SnZnSe2 (I-42d) by optB86b-vdW -> atomic volume 25 Å³/atom
orthorhombic Sr2IrRhZn4 (Amm2, orthorhombic) by PET-OMAD-S (machine-learned potential) -> atomic volume 21 Å³/atom
LaIn3 (Pm-3m) by GGA-PBEsol -> atomic volume 26 Å³/atom
orthorhombic Au7AgCuSn3 (Imm2, orthorhombic) by MACE-MPA-0 (machine-learned potential) -> atomic volume 19 Å³/atom
Y2Cu4As5 (I4/mmm), +0.8% uniaxial strain along [110] by PET-MAD-S 1.6 (machine-learned potential) -> atomic volume 18 Å³/atom
Hf2Co3NiSi4 (P-4m2) by LDA -> atomic volume 13 Å³/atom
monoclinic Y6Ag4AlGa (C2/m, monoclinic), +0.8% equibiaxial strain in (010) by HSE -> atomic volume 24 Å³/atom
MnFe6 (C2/m) by MACE-MPA-0 (machine-learned potential) (remark: not the ground state) -> atomic volume 11 Å³/atom
hexagonal TiCoGe (P-62m, hexagonal), +0.8% strain applied along the [0001] axis by SevenNet-0 (machine-learned potential) -> atomic volume 14 Å³/atom
monoclinic Ca2Ti2SnO8 (C2/m, monoclinic) by vdW-DF3-opt1 -> atomic volume 13 Å³/atom
triclinic ZrTiSe6 (P-1, triclinic) by HSE06+D3(BJ) -> atomic volume 21 Å³/atom
ferruccite (NaBF4), +1.2% strain applied along the [001] axis by MACE-MPA-0+D3(BJ) (machine-learned potential) -> atomic volume 12 Å³/atom [experiment: unstrained NaBF4 (Cmcm): volume = 12.11 Å³/atom (diffraction)]
monoclinic Ni3AgSb2Bi (Cm, monoclinic), -1.5% strain applied along the [001] axis by PET-MAD-S 1.6 (machine-learned potential) -> atomic volume 18 Å³/atom
monoclinic K2N2F (C2/m, monoclinic) by GGA-PBEsol (remark: doubtful: two programs disagree under PBEsol) -> atomic volume 18 Å³/atom
Ni5Sn (Cmmm) by PET-OMat-S (machine-learned potential) -> atomic volume 12 Å³/atom
tetragonal WP (I41md, tetragonal) by HSE -> atomic volume 14 Å³/atom [experiment: WP (Pnma): volume = 14.39 Å³/atom (diffraction)]
monoclinic KCrO2 (C2/m, monoclinic) by PET-OMat-S (machine-learned potential) -> atomic volume 13 Å³/atom [experiment: KCrO2 (R-3m): volume = 11.97 Å³/atom (diffraction)]
TaRuCoAl9 (R3) by PET-OMat-S (machine-learned potential) -> atomic volume 15 Å³/atom
monoclinic C6H4BBrO2 (C2/c, monoclinic), -2.25% equibiaxial strain in (001) by r2SCAN+D3(BJ) -> atomic volume 11 Å³/atom [experiment: unstrained C6H4BBrO2 (C2/c): volume = 12.09 Å³/atom (120 K, diffraction)]
monoclinic Pd6TeSe7 (Cm, monoclinic) by r2SCAN+rVV10 -> atomic volume 20 Å³/atom
triclinic CuMnO2 (P-1, triclinic), -1% strain applied along the [100] axis by GGA-PBEsol -> atomic volume 11 Å³/atom [experiment: unstrained CuMnO2 (C2/m): volume = 11.38 Å³/atom (diffraction)]
triclinic Mg3CdTi4N8 (P1, triclinic) by PET-MAD-S 1.6 (machine-learned potential) -> atomic volume 13 Å³/atom
Ru (Fm-3m), -1% biaxial strain in the (111) plane by r²SCAN -> atomic volume 13 Å³/atom [experiment: unstrained Ru (P63/mmc): volume = 13.55 Å³/atom (diffraction)]
rhombohedral PbHg2ZnS4 (R3m, rhombohedral) by HSE -> atomic volume 26 Å³/atom